DFT results

1. rock-salt BaS [Fm-3m]: r²SCAN (remark: without LO-TO splitting) ω_max(Γ) 148 cm^-1 [expt.: highest zone-centre phonon 150 cm⁻¹ (infrared reflection TO mode)]
2. IrRhPd2 [C2/m]: GGA-PBEsol atomic volume 14.1 Å3/atom